First-principles data

BaSn2S3 [I4/mmm]
functional: PET-OMAD-S (machine-learned potential)
remark: without LO-TO splitting
highest Γ-point phonon frequency: 223 1/cm

monoclinic GeInS3 [C2/m], -1% isotropic strain within the (001) plane
functional: r²SCAN+D3(BJ)
lowest ω_opt(Γ) (< 0 if imaginary): 33.02 1/cm

trigonal CNTi2 [P3m1]
functional: PET-MAD-S 1.6 (machine-learned potential)
cell volume per atom: 10 Å3/atom

tetragonal Fe3N2 [I4/mmm], [100] axis strained by +1.5%, remaining dimensions unchanged
functional: SCAN
remark: not the ground state
theoretical band gap: 0.0 eV

monoclinic BrHORb2 [P21/m], [001] axis strained by +1%, remaining dimensions unchanged
functional: rev-vdW-DF2
theoretical lowest direct bandgap: 3.321 eV

orthorhombic HfZr4 [Immm]
functional: PBEsol
remark: doubtful: the cells may differ in a second way, such as a distortion that only some of them made, so their differences needn't come from the stated change
average nearest-neighbor distance at the 14-coordinate Zr site: 3.332 angstrom

monoclinic In2Sn [C2/m]
functional: r2SCAN
cell volume per atom: 27 Å3/atom

tetragonal Ga2N4ScY [P4mm], lattice parameters set to YScIn2N4 values
functional: HSE06
theoretical band gap: 1.2 eV

PtSi [Pm-3m]
functional: rev-vdW-DF2
cell volume per atom: 15 Å3/atom
experiment: PtSi (Pnma): volume = 14.95 Å³/atom (diffraction)

monoclinic AsS2Sb2 [C2/m]
functional: LDA
remark: doubtful: the gap is so narrow that the bands may be crossed or inverted
theoretical band gap: 0.1 eV

cubic Al2CuRu [Fm-3m]
functional: r2SCAN
single-crystal elastic constant C44: 115.7 GPa
Poisson's ratio (Voigt–Reuss–Hill average): 0.345

r-BN [R3m], at p = 1.5 GPa
functional: mTASK
theoretical band gap: 6.0 eV
experiment: BN (3-layer polytype, R3m) at ambient pressure: optical gap = 5.95 eV (8 K, micro-photoluminescence)

orthorhombic Nb2Sn [Cmmm]
functional: optB88-vdW
DOS within ~0.2 eV of EF: 0.647 states/eV per atom
Voigt–Reuss–Hill shear modulus: 47.84 GPa
VRH Young's modulus: 129.2 GPa
Poisson's ratio (Voigt–Reuss–Hill average): 0.350
longitudinal wave velocity of the polycrystalline aggregate: 4.903 km s⁻¹
aggregate shear-wave velocity VS: 2.355 km s⁻¹

tetragonal Ni3PtSi2 [P4mm]
functional: LDA
theoretical band gap: 0.0 eV

AgPdGa [P-6m2]
functional: r2SCAN
theoretical band gap: 0.0 eV

InNbO4 [Pnc2], +2.4% biaxial strain in the (001) plane
functional: r2SCAN
ε(0): 22